Formula	Symmetry	Functional	Calculated bandgap [eV]	lab value
InZnSbTe	Pca21	HSE06	1.14	-
SnZrO4	Cmmm	DD-r²SCANH with spin-orbit coupling	4.91	-
Al4SnGeTe2	I-42m	HSE06	1.06	-
Mo2LuLiO8	I-4	r2SCAN	3.37	Mo2LuLiO8 (scheelite-type, I41/a): band gap 3.58 eV
BeLiP	P63mc	HSE06	2.17	-
Hf3Li2N4	R-3m	r2SCAN	0.00	-
PtRb2C2	P4122	HSE06	1.74	-
Mg2In4Se3S5	P3m1	HSE06	1.12	-
cubic perovskite cesium cadmium bromide	Pm-3m	HSE06	1.94	CsCdBr3 (P63/mmc): optical gap 4.1 eV (experimental value quoted from earlier work)
Y2TeS2	Immm	HSE06	2.57	-
Cd2CuTlSb2Se2S4	Pmn21	r2SCAN	2.02	-
lanthanum selenite (La2(SeO3)3)	Cc	HSE06	5.49	-
BiScTe3	Pnma	HSE06+D3	1.14	-
Na2Si2O5	I41	HSE06	6.14	-
Co5FeW3Ti3CaNa2As9	P31m	HSE06	0.99	-
Cu3In9Se14	P1	HSE06	1.57	-